Formula	Space group	Case	Theory	Theoretical band gap [eV]	observed
spinel Mg2GeO4	-	-	hybrid DFT (HSE06)	5.15	Mg2GeO4 (spinel, Fd-3m): optical gap 5.1 eV (film, spectroscopic ellipsometry)
CuPt-ordered Ga0.5Al0.5As	-	-	PBE0@PBE	1.96	-
HfZrCl8	P2	+1.5% biaxial strain in the (001) plane, other dimensions held	HSE06@PBE	5.25	-
Ba2HfPbO6	P4/mmm	+0.75% biaxial strain in the (001) plane	SCAN	0.75	-
Ru3Ge2	#187	-	DFT-PBEsol	0.00	-
InGaS3	#148	+1.5% uniaxial strain along [0001]	HSE06@PBE	0.99	unstrained InGaS3 (P61): band gap 2.73 eV (imaging spectroscopic ellipsometry)
Zn2AsBr	#160	+1.5% shear strain between [0001] and [1-100]	hybrid DFT (HSE06)	0.29	-
Ag3Cu3Bi2	#25	+3% biaxial strain in the (001) plane	vdW-DF-cx	0.00	-
zinc-blende ZnS	F-43m	-	GW (G0W0@PBE)	3.38	band gap 3.7 eV (sphalerite, 0 K)
Na2Li2OSe	#160	-	HSE06@PBE	2.59	-
TaTi2SnSe8	#10	-	DFT (r2SCAN)	0.00	-
ordered Ba0.5Sr0.5TiO3	#99	+1.2% uniaxial strain along [100]	DFT-PBE	1.85	Ba0.5Sr0.5TiO3 (alloy, Pm-3m): optical gap 3.05 eV (film, spin-coated at 5500 rpm on Si, annealed at 850 C, Tauc plot from reflectance)